DFT results

DFT (r2SCAN) run on c-boron nitride, [110] axis strained uniaxially by -3% finished: volume = 5.8 A^3/atom; vs experiment: unstrained BN (F-43m): volume 5.91 Å³/atom (diffraction)
PET-OMAD-S+D3(BJ) (machine-learned potential) run on rock-salt magnesium monosulfide [Fm-3m] finished: volume = 16.7 A^3/atom; vs experiment: volume 17.61 Å³/atom (diffraction)
rSCAN run on Li [Im-3m] finished: volume = 21.3 A^3/atom; vs experiment: volume 21.05 Å³/atom (20 K, diffraction)
PW91 run on Cu3Au-type PtCu3, at 3 gigapascals finished: volume = 12.7 A^3/atom